Crystal  Symmetry  System  Functional  Remark  Theoretical VBM–CBM gap [eV]  experimental value
tetragonal Nb5Pd4As4(110)  I4/m  slab thickness = 22.2 Å  GGA-PBEsol  -  0.0  -
HfZrSi2Se8  I-4  -  v2-sregTM  doubtful: the gap is so narrow that the bands may be crossed or inverted  0.1  -
trigonal InAl2P2Sb(11-20)  P3m1  slab thickness = 8.1 Å  HSE06  -  1.4  -
triclinic ordered CuTe0.125Se0.375S0.5  P1  -  HSE06  -  0.0  -
tetragonal Rh5Zn4Si(110)  P4/mmm  slab thickness = 8.3 Å  EV93  -  0.0  -
CoIn2  I4/mcm  -  PBEsol+SOC  -  0.0  -
Y3RhNi  P21/m  (010) surface, 5.9 Å film  r²SCAN  -  0.0  -
MgZrPdAg  F-43m  (110) surface, 9.3 Å film  r2SCAN+SOC  -  0.0  -
monoclinic Ir4AlIn2Sn3  P2/m  -  PBEsol+SOC  -  0.0  -
NiPS  P21/c  (010) surface, 8.2 Å film  HSE06  -  0.0  -
cubic Ca3SnSe4  Pm-3m  -  vdW-DF3-opt2  -  0.3  -
tetragonal BaMgAgGe2  I-4m2  -  HISS+SOC  -  0.0  -
tetragonal Ag3Cu(110)  P4/mmm  slab thickness = 8.0 Å  HSE06  -  0.0  -
monoclinic ordered BaVNiAs0.5P1.5  C2  -  GGA-PBEsol  -  0.0  -
triclinic ordered Mg0.2Zn0.4Hg0.4Se0.4Te0.6  P1  -  HSE06  -  1.2  -
La4YAu5  P4/mmm  (110) surface, 7.8 Å film  HSE06  -  0.0  -
trigonal Ga6SbAs5(10-10)  P31m  slab thickness = 18.2 Å  HSE06@PBE  -  1.3  -
tetragonal ordered In0.2Al0.8N  I4/m  -  HSE06  -  4.8  In0.2Al0.8N (alloy, P63mc): band gap 4.24 eV (film, along c, 300 K, spectroscopic ellipsometry)
tetragonal Ag2CuVTe4  P-42m  -  HSE06  -  1.2  -
tetragonal MoRuAl  I4mm  -  HSE06  -  0.0  -
tetragonal Ta2MnFe  P4/mmm  -  HSE06  -  0.0  -
orthorhombic In3PAs2(100)  Imm2  slab thickness = 8.5 Å  HSE06  -  1.7  bulk In3PAs2 (alloy, F-43m): band gap 0.7 eV (0 K, transmission edge and photoluminescence)
monoclinic Au3In2Bi2(001)  C2/m  slab thickness = 11.5 Å  HSE12s  -  0.0  -
tetragonal HfPtPd2(100)  I4/mmm  slab thickness = 9.9 Å  HSE12s  -  0.0  -
rhombohedral Zn6InGa8  R-3  -  PBEsol+D3  -  0.0  -
orthorhombic ZnSn4(010)  Ccce  slab thickness = 11.8 Å  WC  -  0.0  -
MgSc2Pd4Sn  R-3m  (11-20) surface, 6.8 Å film  r²SCAN  -  0.0  -
Na2AgAuPb2Se4  P-1  -  HSE06  -  1.5  -
tetragonal CdSiP2(110)  I-42d  slab thickness = 14.0 Å  HSE06  -  1.8  bulk CdSiP2 (I-42d): band gap 2.2 eV
tetragonal Ga2PBi(110)  I-42d  slab thickness = 8.3 Å  SCAN  -  0.9  -
tetragonal Ti2TaIr(110)  P4/mmm  slab thickness = 8.7 Å  v2-sregTM  -  0.0  -
trigonal Zr4CN3(11-20)  P-3m1  slab thickness = 8.0 Å  HISS  -  0.0  -